{"compound": "monoclinic MgBe₂Se₃", "space_group": "Cc", "method": "PBEsol", "polarization-averaged long-wavelength refractive index": 2.396}
{"compound": "tetragonal ScZrGe", "space_group": "P4/nmm", "method": "BEEF-vdW", "D(E) averaged from about 0.2 eV below to about 0.2 eV above E_F [states/eV per atom]": 0.742}
{"compound": "hexagonal Sn₂PbSi", "space_group": "P6̄m2", "system": "-1% [0001] uniaxial strain", "method": "r2SCAN+SOC", "D(E) averaged from about 0.2 eV below to about 0.2 eV above E_F [states/eV per atom]": 0.148, "E_strain [meV per atom]": 0.675, "σ (uniaxial, tension positive) [GPa]": -0.805}
{"compound": "hexagonal AlZr₄InC₂", "space_group": "P6̄m2", "method": "r2SCAN+rVV10", "theoretical VBM–CBM gap [eV]": 0.00}
{"compound": "monoclinic LiSO₃F (lithium fluorosulfate)", "space_group": "C2/m", "system": "+1.5% (001) biaxial strain", "method": "HSE06+D3(BJ)", "remark": "without LO-TO splitting", "ω_max(Γ) [cm⁻¹]": 1368}
{"compound": "monoclinic SrCaPbSnO₆", "space_group": "Pc", "method": "GAM", "CBM effective mass [m_0]": 0.53}
{"compound": "orthorhombic In₂BiSbS₆", "space_group": "Pmn2₁", "system": "+1.5% (100) biaxial strain", "method": "HSE06", "largest S–ligand distance in the first coordination shell [angstrom]": 3.184, "strain along the (100) plane normal [%]": -0.493}
{"compound": "rhombohedral ordered Sc₀.₅Ga₀.₅N", "space_group": "R3̄m", "system": "-2% [0001] uniaxial strain", "method": "PET-OMat-S+D3(BJ) (machine-learned potential)", "E_strain [meV per atom]": 4.510, "σ (uniaxial, tension positive) [GPa]": -6.995}
{"compound": "Ga2AlInN2As2", "space_group": "Pm", "method": "vdW-DF3-opt2", "mean atomic volume [Å^3/atom]": 17.4}
{"compound": "YCo2NiB", "space_group": "P4/mmm", "method": "HISS", "remark": "doubtful: a missing or small moment may come from starting with too little spin, or none", "compression modulus [GPa]": 190}
{"compound": "tetragonal Mg₄Cu₃Ga", "space_group": "P4/mmm", "method": "HSE06", "remark": "without LO-TO splitting", "ω_max(Γ) [cm⁻¹]": 259}
{"compound": "rhombohedral Nb₂TaMo₄", "space_group": "R3m", "method": "SevenNet-l3i5 (machine-learned potential)", "mean atomic volume [Å^3/atom]": 16.8}
{"compound": "monoclinic Ca₂O₂BrCl₂", "space_group": "C2/m", "method": "r2SCAN+rVV10", "mean atomic volume [Å^3/atom]": 21.0}
{"compound": "tetragonal NaTaAs₂", "space_group": "I4̄2d", "method": "rSCAN", "mean atomic volume [Å^3/atom]": 29.4}
{"compound": "NaCl-type thallium monobromide", "method": "DSH", "theoretical VBM–CBM gap [eV]": 3.53, "measured": "TlBr (Pm-3m): band gap 2.68 eV"}
{"compound": "trigonal CaInAlCl₆", "space_group": "P312", "method": "PBEsol", "theoretical VBM–CBM gap [eV]": 3.30}